Simulation summary

Q: What does GGA-PBEsol give for ilmenite-type SnZnO3 (remark: without LO-TO splitting)?
A: The highest phonon wavenumber at q = 0 (without LO–TO splitting) is 606 cm⁻¹.

Q: What does GGA-PBEsol give for Ge7C (Pmn21, #31) (remark: without LO-TO splitting)?
A: The highest phonon wavenumber at q = 0 (without LO–TO splitting) is 551 cm⁻¹.

When InAs (P63mc) is measured, the highest zone-centre phonon is 217.2 cm⁻¹ (nanostructure, 78 K, Raman scattering).
Q: What does GGA-PBE give for WZ InAs (+3% equibiaxial strain in (0001)) (remark: without LO-TO splitting)?
A: The highest phonon wavenumber at q = 0 (without LO–TO splitting) is 194 cm⁻¹.

Q: What does MACE-MPA-0 (machine-learned potential) give for Pt2MoAl (Pmm2, #25) (remark: without LO-TO splitting)?
A: The highest phonon wavenumber at q = 0 (without LO–TO splitting) is 241 cm⁻¹.